DFT results

monoclinic WO2 in P21/c
functional: r2SCAN+U
remark: the magnetic order is undecided
largest atom-resolved magnetic moment: 0.70 μ_B
net magnetization: 0.00 T

MoNbCo2S6 in P3m1
functional: r2SCAN+rVV10
ΔHf: -0.85 eV/atom

MoIn2O5 in C2/c
functional: r2SCAN+U
net spin moment: 0.05 μB per atom

MnGeSi2N5 in P21/m
functional: r2SCAN+rVV10
ΔHf: -0.86 eV/atom

Ti3C in R-3
functional: r2SCAN
ΔHf: -0.47 eV/atom

Ti3Fe3CsF22 in P1
functional: r2SCAN+U
modulus of elasticity in shear: 12 GPa
Young's modulus of elasticity: 31 GPa

Nb7C2 in C2/m, without spin polarization
functional: r2SCAN
calculated E_gap: 0.00 eV

ordered Hg0.5Zn0.5Te in P-4m2
functional: HSE06
calculated Eg (direct): 0.90 eV
bandgap calculated with spin–orbit coupling (SOC): 0.60 eV

NbFeAgLiO5 in Cmc2_1
functional: r2SCAN
modulus of elasticity in shear: 28 GPa
Young's modulus of elasticity: 79 GPa

Nb2RuO5 in Cmcm
functional: r2SCAN
net spin moment: 0.00 μB per atom

AlMo(BO3)2 in R32
functional: r2SCAN+U
mean atomic volume: 9.0 Å³ per atom

K2Ge2Te3 in P213
functional: HSE06
calculated Eg (direct): 2.24 eV
bandgap calculated with spin–orbit coupling (SOC): 2.10 eV

Fe5Y2Li3Te10 in C2/m
functional: r2SCAN
remark: the magnetic order is undecided
largest atom-resolved magnetic moment: 3.46 μ_B
net magnetization: 0.00 T
magnitude of the spin polarization at the Fermi level: 0.00 %
energy advantage of parallel spin alignment over the best alternative arrangement: -49.9 meV per magnetic atom

MoAlFe2O6 in R3
functional: LDA+U
spin-spiral rotation angle per unit length (generalized Bloch theorem): 172 ° per nm

Al9Ga6RuSc16 in I4/mmm
functional: r2SCAN
mean atomic volume: 18.7 Å³ per atom

MoVTi2B8 in R3m
functional: r2SCAN
ΔHf: -0.84 eV/atom

P4Se2S8 in I41/amd
functional: r2SCAN
mean atomic volume: 29.9 Å³ per atom

MgHg7Te8 in P-4m2, (001) surface
functional: r2SCAN+rVV10
surface energy per unit area: 0.24 J m-2

Cr2GaGe in P4/nmm
functional: r2SCAN
ΔHf: -0.02 eV/atom

Ti3MnN3 in P4/nmm
functional: r2SCAN
ΔHf: -1.63 eV/atom

Al3FeRb2 in P4/nmm
functional: r2SCAN
mean atomic volume: 34.9 Å³ per atom

SnCo2Zn11Cd4S18 in P3m1
functional: r2SCAN
ΔHf: -0.82 eV/atom

Mo2Hf in I4/mmm
functional: r2SCAN
ΔHf: -0.12 eV/atom
experimental value: Mo2Hf (Fd-3m): formation enthalpy = -19.2 kJ/mol (powder, high-temperature direct synthesis calorimetry)

Ga2CoSe3 in P2_1/m
functional: r2SCAN+rVV10
density ρ: 4.97 g/cc
signed distance to the hull of all other phases (positive above): 135 meV per atom
cohesion energy: 3.64 eV/atom

Ni5Pd2Cu in P4/mmm, (102) surface
functional: PBEsol
surface energy per unit area: 2.14 J m-2

RuScN in P4/mmm
functional: r2SCAN
net spin moment: 0.00 μB per atom

CoO2H in R3m, without spin polarization
functional: r2SCAN+U
density ρ: 4.96 g/cc
experimental value: CoO2H (heterogenite, R-3m): density = 4.931 g/cm³ (calculated from X-ray cell)

CuTi2Te4 in Fd-3m, double counting: fixed, kelvin: 600
functional: PBEsol+DMFT at 600 K with a fixed double counting, paramagnetic
DMFT spectral gap in the paramagnetic state: 0.0 eV
m*/m_DFT from DMFT: 1.40
DMFT electronic specific heat coefficient per formula unit: 23.3 mJ/(mol K²)
largest persistent on-site moment along one axis in the paramagnetic DMFT solution: 0.40 μ_B
largest instantaneous local magnetic moment along one axis from DMFT: 1.59 μ_B

Ta3SiBi2 in Cm
functional: r2SCAN+rVV10
mean atomic volume: 23.1 Å³ per atom

ZnTi4N2 in Cmcm
functional: r2SCAN
mean atomic volume: 12.3 Å³ per atom

TaCu3Se3S in R3m
functional: HSE06
calculated Eg (direct): 3.10 eV
bandgap calculated with spin–orbit coupling (SOC): 2.47 eV

Cd3MnFe4Ga4S16 in P1
functional: r2SCAN
compression modulus: 39 GPa